DFT results

* K2H2SSe in Pm, No. 6: r2SCAN meta-GGA hole conductivity effective mass (directional harmonic mean) 1.000 m_0
* Hg4S3Te in Amm2, No. 38: DFT (PBEsol) average volume per atom 28 Å3/atom
* hexagonal diamond tin, ε_biax = -1.5% in the (0001) plane, all other strains zero: DFT (PBEsol) minimum optical phonon frequency ω_min at the Γ point (imaginary modes negative) 23.91 cm^-1
* RbBeP in P63/mmc: HSE06 hybrid DFT calculated bandgap energy 1.6 eV
* CaS3 (calcium trisulfide) in Aea2, No. 41, -1.5% (001) biaxial strain: PBE0 calculated bandgap energy 2.6 eV
* CaCuAg in Imma, No. 74: r2SCAN meta-GGA electronic density of states near the Fermi level (within about 0.2 eV) 0.547 states/eV per atom, direction-averaged Drude plasma frequency 4.925 eV, directionally averaged resistivity–mean free path product 13.12 10⁻¹⁶ Ω m²
* SrCaS4 in P2/c: r2SCAN+rVV10 E_f -1.7 eV per atom
* AsVO4 in I41/amd, No. 141: mTASK hole conductivity effective mass (directional harmonic mean) 0.473 m_0
* CuPt-ordered Ga2PAs in R3m, No. 160: DFT-LDA average volume per atom 21 Å3/atom
* Rb2SnH6 in P-3m1, No. 164: DFT (PBEsol) CBM effective mass 0.37 m_0
* ZnSiO3 in R3c: rigid-ion Morse (force field) second-order elastic constant C44 50.65 GPa, Poisson's ratio from the Hill-averaged bulk and shear moduli 0.325, longitudinal wave speed cL in a polycrystal 7.388 km/s, polycrystalline transverse sound velocity 3.758 km/s, Debye temperature (elastic) 606.2 K
* InGeI2Br in Cm, No. 8: DFT (PBEsol) average volume per atom 34 Å3/atom
* BeZn3Te4 in I-42m, No. 121, -2% (001) biaxial strain: r2SCAN meta-GGA static εr 10
* YScIn in P4/nmm, No. 129: r2SCAN meta-GGA ρab (phonon-limited, 300 K) 112.9 μΩ-cm, phonon resistivity ρph parallel to c at T = 300 K 226.6 μΩ-cm, electron-phonon interaction constant lambda 0.684, mean free path of electrons at 300 K 2.151 nm
* YRhAuCd in Pmmm, No. 47: MACE-MPA-0 (machine-learned potential) polycrystalline shear modulus in the Voigt-Reuss-Hill approximation 30.98 GPa, Young's modulus (Voigt–Reuss–Hill average) 83.93 GPa, Poisson's ratio from the Hill-averaged bulk and shear moduli 0.355, longitudinal wave speed cL in a polycrystal 3.596 km/s, polycrystalline transverse sound velocity 1.707 km/s, Debye temperature (elastic) 212.2 K
* Li2ZnSnSeTe3 in Cm, No. 8: vdW-DF2 E_f -0.7 eV per atom
* PbH2CdO2Cl2 in P3m1, No. 156: WC average volume per atom 16 Å3/atom
* Pd2Cd5Au in Cmmm, No. 65: HSE06 hybrid DFT calculated bandgap energy 0.0 eV
* Ga2NP in P-4m2, No. 115: PBEsol+D4 E_f -0.3 eV per atom
* Cd2SrS3 in Immm: SOGGA11 minimum optical phonon frequency ω_min at the Γ point (imaginary modes negative) 51.55 cm^-1
* Sb2ScAlO6 in R3m: HSE06+BSE RI at 589 nm (incl. excitons) 2.343
* K3La3S3TeSe2 in Cm: MS2 (remark: doubtful: it includes the strain energy of another functional's geometry) ΔE_mix vs. R3m KLaSSe and R3m KLaSTe 4.453 meV per atom
* TiNb2Si2C5 in P3m1, No. 156, using the ZrNb2Si2C5 cell parameters: HSE06 hybrid DFT calculated bandgap energy 0.0 eV
* Cs4Na4PoTe3 in I4mm: r2SCAN meta-GGA average volume per atom 41 Å3/atom
* TaWSi2 in Amm2, No. 38: HSE06 hybrid DFT (remark: without LO-TO splitting) highest optical phonon frequency at Γ 480 cm^-1
* wurtzite CdTe in P63mc, at 8 GPa: HSE06 hybrid DFT average volume per atom 31 Å3/atom; vs measured: CdTe (F-43m) at ambient pressure: volume 34.01 Å³/atom (diffraction)
* Sc2AsS in R-3m, No. 166: HSE06 hybrid DFT (remark: doubtful: it includes the strain energy of another functional's geometry) E_f -1.8 eV per atom
* Ge3Si7 in Imm2, No. 44, [010] axis strained uniaxially by +0.5%: r2SCAN+rVV10 average volume per atom 21 Å3/atom
* NiAu2CuSn2 in Immm, +2.25% uniaxial strain along [001], other dimensions held: r2SCAN meta-GGA electronic density of states near the Fermi level (within about 0.2 eV) 0.418 states/eV per atom, ΔE vs. the undeformed cell 5.285 meV per atom, axial stress under uniaxial loading (tensile positive) 4.076 GPa
* SrCaAuAs in F-43m, No. 216: DFT-LDA average volume per atom 24 Å3/atom
* Cd3Hg2S5 in R3m, No. 160: rMGGAC calculated bandgap energy 1.2 eV
* Ca3In2Al in Cmmm, No. 65: rev-vdW-DF2 calculated bandgap energy 0.0 eV